DFT results

compound  space group  system  functional  remark  result  experimental value
TaInSrBaO6  #216  on the lattice of BaSrDyTaO6  DFT-PBE  -  average nearest-neighbor distance ⟨dNN⟩ 2.239 Å; ⟨d⟩ from the In site to its 6 NNs 2.221 Å  -
Cd2HgSe3  P3m1  -  DFT (LDA)  -  bulk modulus K 56 GPa  -
Fe3Mo3ZrGe6  #35  -  DFT-PBE  not the ground state  a 5.205 Å; b lattice parameter 9.209 Å; cell parameter along the c axis 8.412 Å; mass density 8.091 g/cm3; average nearest-neighbor distance ⟨dNN⟩ 2.607 Å; shortest Ge–X distance (X in the first shell) 2.550 Å  -
GaFeO2I2  -  free-standing 2D crystal  DFT-HSE06  -  highest spin moment of any atom 4.029 Bohr magnetons  -
ordered Sc2Se1.5Te1.5  #10  -  DFT (LDA)  doubtful: the gap is so narrow that the bands may be inverted  mh* (harmonic average over directions) 0.244 mₑ  -
CrTiPb2O6  #123  -  DFT (LDA)  -  net magnetization 0.20 Bohr magnetons per atom  -
Pb2LiO6I  #225  +3% biaxial strain in the (111) plane, other dimensions held  HSE06@PBE  -  calculated smallest direct gap 3.811 eV  -
ordered Hf0.5Ti0.5O2  #119  +0.5% biaxial strain in the (110) plane  SCAN  -  conduction-band effective mass 0.82 mₑ  -
Co12Zr2As7  #174  -  DFT-PBE  -  E_f -0.41 eV atom⁻¹  -
In2Ga5AlN8  Cm  -  HSE06@PBE  -  calculated smallest direct gap 2.346 eV  -
Pb5Ge3O8  #8  -1% biaxial strain in the (010) plane  rev-vdW-DF2  -  atomic volume 17.5 Å³/atom  -
ordered Mg0.2Zn0.8O  #119  -  DFT-PBE  -  E_f -1.67 eV atom⁻¹  -
hexagonal GaInO3  -  +1.5% uniaxial strain along [0001]  DFT-PBE  -  E_strain 1.636 meV per atom; uniaxial stress (tension positive) 3.010 GPa  -
ordered Mg0.5Zn0.5Se  #31  -  DFT (LDA)  -  calculated smallest direct gap 1.695 eV  -
VTa5N3  #8  -  r2SCAN+rVV10  -  electronic DOS in a window of about ±0.2 eV centered on the Fermi energy 0.381 states/eV per atom  -
IrYKO4  #107  -  DFT-r2SCAN  doubtful: it includes the strain energy of another functional's geometry  E_f -1.98 eV atom⁻¹  -
rock-salt HfC  #225  -  PET-OMat-S (machine-learned potential)  without LO-TO splitting  highest Γ-point phonon frequency 365 cm^-1  -
Cs3KBrICl2  #123  +4.5% shear strain between [001] and [100]  HSE06@PBE  -  calculated smallest direct gap 5.115 eV  -
SrO2  I4/mmm  -  revPBE  -  atomic volume 15.0 Å³/atom  volume = 13.76 Å³/atom (diffraction)
Zn4SSe2Te  I-4  -  DFT (LDA)  -  conduction-band effective mass 0.08 mₑ  -
MgO  #225  +1.5% uniaxial strain along [110], other dimensions held  DFT-HSE06  -  calculated electronic band gap 5.99 eV  unstrained MgO (rock-salt, Fm-3m): band gap = 7.8 eV (approximate)
SnTiMg2O6  #146  -  MACE-MPA-0 (machine-learned potential)  -  bulk modulus K 153 GPa  -
PdNa2C2  #164  at 10 GPa  DFT-r2SCAN  -  a 4.070 Å; cell parameter along the c axis 5.183 Å; mass density 3.941 g/cm3; average nearest-neighbor distance ⟨dNN⟩ 1.852 Å; shortest Na–X distance (X in the first shell) 2.396 Å; longest Na bond length in the first coordination shell 2.396 Å  PdNa2C2 (P-3m1) at ambient pressure: a = 4.464 Å (powder diffraction)
SnCdO2  Cm  -1.5% biaxial strain in the (010) plane, other dimensions held  rev-vdW-DF2  doubtful: the gap is so narrow that the bands may be crossed or inverted  calculated smallest direct gap 0.799 eV  -